| formula | space group | system | experiment | theory | remark | result |
|---|---|---|---|---|---|---|
| MoTi2Sb | #123 | - | - | DFT (PBEsol) | - | bulk elastic modulus 157 GPa |
| Pb2TeBr2 | R-3m | on the lattice of Pb2SeBr2 | - | HISS | - | calculated bandgap energy 2.40 eV |
| nickel monoboride | #63 | -3% uniaxial strain along [010] | unstrained NiB (Cmcm): volume = 8.02 Å³/atom (diffraction) | DFT (PBEsol) | - | volume per atom 7.8 Å³ per atom |
| ZnLaCa | #107 | - | - | WC | - | heat of formation -0.14 eV per atom |
| SiC | P-6m2 | at 1 GPa | SiC (R3m) at ambient pressure: volume = 10.33 Å³/atom (diffraction) | BEEF-vdW | - | volume per atom 14.3 Å³ per atom |
| CdSrBaAs2 | #36 | -2% biaxial strain in the (001) plane | - | HSE06 hybrid DFT | - | distance from strontium to the furthest atom in its first coordination sphere 3.623 Å; strain perpendicular to the (001) plane 2.092 % |
| chalcopyrite ZnSiP2 | I-42d | - | band gap = 2.07 eV (experimental pseudodirect gap quoted from Landolt-Börnstein) | PBEsol+D3(BJ) | - | calculated bandgap energy 1.19 eV |
| ZrMoN | P4/nmm | - | - | r2SCAN meta-GGA | - | volume per atom 13.5 Å³ per atom |
| BeNaAs | #129 | - | - | DFT (PBEsol) | - | hole effective mass mh* harmonically averaged over directions 0.267 m₀; GH 31.96 GPa; VRH-averaged elastic modulus E 78.29 GPa; single-crystal elastic constant C11 120.5 GPa; single-crystal elastic constant C12 20.15 GPa |
| PdPt5Cu2 | I4/mmm | - | - | EAM (force field) | - | transverse sound velocity vt of the polycrystalline aggregate 1.887 km/s; θD from elastic constants 263.6 K |
| Pd7Co | #225 | - | - | HSE06 hybrid DFT | - | calculated bandgap energy 0.00 eV |
| In5N4P | R3m | -2.25% uniaxial strain along [0001] | - | DFT (PBEsol) | - | lowest optical-branch frequency at the BZ center (negative for an imaginary mode) 34.92 cm⁻¹ |
| Hf2ZrSSe5 | Cm | - | - | r2SCAN+D3(BJ) | - | volume per atom 24.9 Å³ per atom |
| zircon-type scandium vanadate | - | - | volume = 11.79 Å³/atom (296 K, diffraction) | vdW-DF-cx | - | volume per atom 11.7 Å³ per atom |
| Ga4InP3As2 | #160 | - | - | GFN1-xTB (tight binding) | - | bulk elastic modulus 66 GPa |
| InYSi2O7 | #5 | - | - | TASK | doubtful | hole effective mass mh* harmonically averaged over directions 2.906 m₀ |